Simulation summary

r2SCAN+rVV10 run on Sb3AsO6 (P-1, No. 2) finished: shear modulus = 14 GPa, Young's modulus = 34 GPa
DFT-r2SCAN run on PtCo5 (P-62m, No. 189) finished: largest atomic moment = 1.99 μB, magnetisation = 1.60 T, size of the spin polarisation at Fermi level = 67 %, lead of parallel spins over the best other order = 163 meV per magnetic atom
DFT-r2SCAN run on YOF (P4/n) finished: shear modulus = 56 GPa, Young's modulus = 144 GPa
DFT-r2SCAN run on ZrSc2N3 (P-3m1, No. 164) finished: width of the clear window above the lowest plasmon = 0.60 eV, width of the hyperbolic range of photon energy = 0.09 eV, chroma C* = 50, lightness L* = 38, redness a* = 45, yellowness b* = -21
Meep, on r2SCAN with the gap of HSE06 run on Ti2Bi2O7 (Ima2, No. 46) finished: wire-grid extinction ratio at 248 nm = 38.4 dB, wire-grid transmittance at 248 nm = 35 %
DD-r2SCANH with spin-orbit coupling run on MoZnO4 (I-4, No. 82) finished: excess of the least direct gap over the band gap by DD-r2SCANH = 0.00 eV
r2SCAN+rVV10 run on LiGeNbO5 (Pnma, No. 62) finished: volume = 12.1 Å³/atom [measured: volume 12.18 Å³/atom (diffraction)]
r2SCAN+rVV10 run on Nb3As (Pm-3n, No. 223) finished: magnetic moment = 0.00 μB/atom
DFT-HSE06 run on PtBaO3 (P63cm, No. 185) finished: magnetic moment = 0.00 μB/atom
DFT-r2SCAN run on Li2LaScHg2Sb4 (P-3m1) finished: magnetic moment = 0.00 μB/atom
r2SCANh run on TaInO3 (R-3, No. 148) finished: computed band gap = 1.84 eV
G0W0 from r2SCAN run on Mg3N2 (Ia-3) finished: computed band gap by G0W0 to which the spectrum is moved = 3.32 eV, computed band gap by G0W0 = 3.32 eV [measured: band gap 2.8 eV (anti-bixbyite)]
DFT-HSE06 run on Ru2SiS4 (Fd-3m, No. 227) finished: computed least direct gap = 0.88 eV, computed band gap with spin-orbit coupling = 0.47 eV
DFT-r2SCAN run on ordered CdSn0.5Ge0.5P2 (I-4, No. 82) finished: lattice thermal conductivity in its best direction at 300 K by the Boltzmann equation in r2SCAN = 13.96 W/(m K)
DFT-HSE06 run on Sc2AgAsTe2 (R-3m, No. 166) finished: computed band gap = 0.00 eV
r2SCAN+rVV10 run on chalcopyrite MgSiN2 finished: bulk modulus = 190 GPa [measured: MgSiN2 (Pna21): bulk modulus 184 GPa (powder)]